Computed values

2H epsilon-GaSe, two-dimensional (2D) nanosheet, 2 layers; PBE+D3(BJ); theoretical VBM–CBM gap: 1.48 eV; vs expt.: GaSe (P-6m2): optical gap = 2.4 eV (film, 2 layers, photoluminescence)
Bi$_4$SeS$_3$I$_4$ [Pm, #6]; AM05 (remark: doubtful: it relaxed to a cell whose proportions differ from the given one's by over 8%); ΔH$_f$: -0.44 eV atom⁻¹
TiZrN [Pmn2$_1$, #31], (100) face, 7.9 Å film; RPBE; vacuum work function: 3.01 eV
ordered Sn$_{0.5}$Si$_{0.25}$Ge$_{0.25}$O$_2$ [Immm, #71]; HSE06@PBE; theoretical largest energy gap near the Fermi level: 3.396 eV; theoretical energy of the lowest unoccupied state relative to the highest occupied state: 3.396 eV
ordered Sn$_{0.125}$Si$_{0.375}$Ge$_{0.5}$ [P$\bar{4}$3m, #215], neutral vacancy on the Ge sublattice (V$_{Ge}$), 32-atom cell; GFN1-xTB (tight binding); theoretical energy of the lowest unoccupied state relative to the highest occupied state: 0.000 eV
SnPbSe$_2$ [Pmm2, #25]; PET-OMAD-S (machine-learned potential); maximum phonon frequency at Γ (simulation cell): 137.9 cm^-1
hexagonal Y2O2S [P-3m1], (11-20) surface, 5.7 Å film; DFT-PBE; average nearest-neighbor distance ⟨d$_{NN}$⟩: 2.315 Å; extent of the slab's atomic coordinates along the surface normal: 4.048 Å; separation of the closest pair of atoms: 2.151 Å
Ga$_3$Fe [P4$_2$/mnm, #136], substitutional Mn on the Fe site (Mn$_{Fe}$), 12.5% Mn; DFT (LDA); M$_{tot}$ per cell: 1 Bohr magnetons; maximum local spin moment: 0.980 Bohr magnetons
PbCaF$_4$ [P2$_1$/m, #11], (010) face, 7.5 Å film; DFT-PBEsol; theoretical VBM–CBM gap: 4.71 eV
ordered In$_{0.5}$Al$_{0.5}$P$_{0.25}$Sb$_{0.75}$ [R3m, #160]; optB88-vdW; density of states within about 0.4 eV of the Fermi energy: 0.061 states/eV per atom
Ge2As2Te5 [P-3m1]; DFT (LDA); theoretical largest energy gap near the Fermi level: 0.299 eV; theoretical energy of the lowest unoccupied state relative to the highest occupied state: 0.299 eV
CoFeReTi [P4mm, #99]; DFT (LDA); lattice constant a: 2.944 Å; c-axis length: 5.651 Å; mass density: 11.83 g/cc; average nearest-neighbor distance ⟨d$_{NN}$⟩: 2.448 Å; separation of the closest pair of atoms: 2.434 Å